First-principles data

We ran PET-MAD-S 1.6 (machine-learned potential) on AsSbSeTe2 in Imm2 and found that its average volume per atom is 28.4 Å³/atom.

When InGa3As4 in P-43m is calculated with GFN1-xTB (tight binding), the lowest optical phonon frequency at Γ (imaginary shown as negative) is 40.61 cm⁻¹.

When DyMo2Co10 in Immm is calculated with PBE, the average volume per atom is 12.7 Å³/atom.

We ran PET-OMat-S (machine-learned potential) on HfWCoSi2 in I-4m2 and found that its stiffness matrix element C11 is 168.5 GPa, its stiffness matrix element C12 is 196.8 GPa, its stiffness matrix element C13 is 155.5 GPa, its stiffness matrix element C33 is 299.6 GPa and its stiffness matrix element C44 is 32.02 GPa.

When Sr3Zr2HfO9 in P-3m1 (using the Ba3Zr2HfO9 cell parameters) is calculated with PBE, the ⟨dNN⟩ is 2.279 Å and the Sr-site bond length averaged over the 12 nearest neighbours is 2.981 Å.

When TaAl in Cmmm is calculated with r²SCAN, the polycrystalline shear wave velocity is 2.461 km/s and the θD^el is 322.4 K.

When Mn6AlIn in Pm-3 is calculated with PBE, the E_form is 0.20 eV/atom.

We ran r²SCAN on Ag3CuNi2Sn2 in Pm (+6.75% shear strain between [100] and [010]) and found that its density of states within about 0.2 eV of the Fermi energy is 0.403 states/eV per atom, its strain energy is 1.895 meV per atom and its shearing stress (τ) is 0.514 GPa.

When rhombohedral BaTiO3 in R3m (+0.8% biaxial strain in the (10-10) plane) is calculated with rigid-ion Morse (force field), the lowest optical phonon frequency at Γ (imaginary shown as negative) is 185.7 cm⁻¹.

We ran r2SCAN+SOC on Ba2ZrTiO6 in P4/mmm (remark: doubtful: the result may have an error that comes from the set-up or the analysis) and found that its effective mass of electrons is 0.69 m₀.

We ran PBEsol on LuInGa2O6 in R3 and found that its average volume per atom is 11.3 Å³/atom.

When GaBPAs in P3m1 (-1.6% (0001) biaxial strain) is calculated with LDA, the average volume per atom is 16.0 Å³/atom.

When In2GeSnO7 in Cm is calculated with PBEsol, the effective mass of electrons is 0.22 m₀.

We ran PBE+D3(BJ) on Ga4Se3S in P3m1 and found that its density is 4.781 g/cm3, its ⟨dNN⟩ is 2.435 Å, its length of lattice vector a is 3.726 Å, its lattice parameter c is 15.83 Å and its Ga-site bond length averaged over the 4 nearest neighbours is 2.443 Å.

When HfTiNb2N4 in P2/m (uniaxially strained by +1% along [001]) is calculated with PET-OMat-S (machine-learned potential), the average volume per atom is 10.9 Å³/atom.

We ran MACE-MPA-0 (machine-learned potential) on Mn2CoNiSb2 in R3m (+1.6% biaxial strain in the (11-20) plane) and found that its average volume per atom is 17.4 Å³/atom.

When platinum diarsenide in Pnnm is calculated with PET-OMat-S (machine-learned potential), the average volume per atom is 19.3 Å³/atom. Experimentally, PtAs2 (Pa-3) has a volume of 17.70 Å³/atom (diffraction).

When YGe2InTe5 in P3m1 is calculated with LAK (remark: doubtful: the gap is so narrow that the bands may be inverted), the effective mass of electrons is 0.47 m₀.

When CdMgF4 in Cmmm is calculated with PBEsol, the density is 4.492 g/cm3, the ⟨dNN⟩ is 2.035 Å, the length of lattice vector a is 6.963 Å, the b-axis lattice constant is 6.969 Å, the lattice parameter c is 3.241 Å and the Mg-site bond length averaged over the 6 nearest neighbours is 2.020 Å.

We ran LDA on Ru2NiCu in Cm and found that its density of states within about 0.2 eV of the Fermi energy is 1.072 states/eV per atom and its mean magnitude of the group velocity on the Fermi surface is 2.558 10⁵ m/s.

When ScGaAlN3 in P3m1 is calculated with PBEsol, the average volume per atom is 9.7 Å³/atom.

We ran rSCAN on a 2D sheet of TaNbS4 and found that its calculated band gap is 0.00 eV.

When Y2ScAlN4 in R-3m (+1.5% biaxial strain in the (10-10) plane) is calculated with LDA, the calculated band gap is 0.15 eV.

When V2O5 in I4/mmm (at 5 GPa) is calculated with r²SCAN, the volumetric strain is -3.328 %.

When HfZr3C4 in C2/m is calculated with PET-OMat-S (machine-learned potential), the average volume per atom is 12.9 Å³/atom.

When a 2D sheet of molybdenum(IV) telluride (uniaxial ΔL/L0 = +3% along the in-plane direction orthogonal to a shortest lattice vector) is calculated with LDA, the ⟨dNN⟩ is 2.689 Å, the out-of-plane distance between the outermost atoms is 3.556 Å, the shortest Mo nearest-neighbour distance is 2.689 Å, the longest Mo bond length in the first coordination shell is 2.710 Å and the transverse in-plane strain ε_trans is -0.580 %.

When CaMnB3O7 in Cmme is calculated with PBE+U, the length of lattice vector a is 8.078 Å, the b-axis lattice constant is 11.85 Å and the lattice parameter c is 4.602 Å.

When a 2D sheet of PbHgBr4 is calculated with PET-OMat-S (machine-learned potential), the E_form is -0.81 eV/atom.

We ran r2SCAN+rVV10 on BiSbTe3 in R3m and found that its E_form is -0.20 eV/atom.

When CrFeRh2 in I4/mmm is calculated with PBEsol (remark: doubtful), the net magnetization is 0.25 μ_B/atom.

We ran r²SCAN on W3GeSi5 in Fmm2 (uniaxially strained by -1% along [001]) and found that its longest Si bond length in the first coordination shell is 2.665 Å and its average Poisson strain is 0.176 %.

We ran PBE+U on LiGdO2 in Pnma and found that its calculated lowest unoccupied minus highest occupied band energy on the Brillouin-zone sampling grid (can exceed the band gap, 0 if smaller than 0.1 eV) is 4.38 eV.